Within PBE+D3, Ni3S2 (R32) (remark: D3 may have made this false) is found to have a Ni spin moment of 0.00 μ_B.

Within LAK, CdCl2-type NiCl2 (R-3m) is found to have a Ni spin moment of 1.66 μ_B. Measurements on NiCl2 (R-3m) find an ordered moment of 2.11 μB (CdCl2 type, for Ni).

millerite (NiS) (#160) was studied in vdW-DF2, where its Ni spin moment equals 0.00 μ_B. As measured, NiS (B8, P63/mmc) has an ordered moment of 1.5 μB (for Ni, 0 K).

Within revPBE+D3, CaCu5-type LaNi5 (P6/mmm) is found to have a Ni spin moment of 0.36 μ_B.

Within r²SCANh, NiO (#225) is found to have a Ni spin moment of 1.65 μ_B. Experiment gives it an ordered moment of 1.77 μB (rocksalt (cubic), antiferromagnetic, for Ni).

Within vdW-DF3-opt2, Heusler GaNi2V is found to have a Ni spin moment of 0.00 μ_B and a V spin moment of 0.00 μ_B.

Within r²SCAN-L, Ni3Ta (#11) is found to have a Ni spin moment of 0.00 μ_B.

monoclinic NaNiO2 was studied in revTPSS, where its Ni spin moment equals 0.76 μ_B. Experimentally, it has an ordered moment of 1 μB (monoclinic Jahn-Teller distorted layered structure, powder, for Ni, neutron diffraction).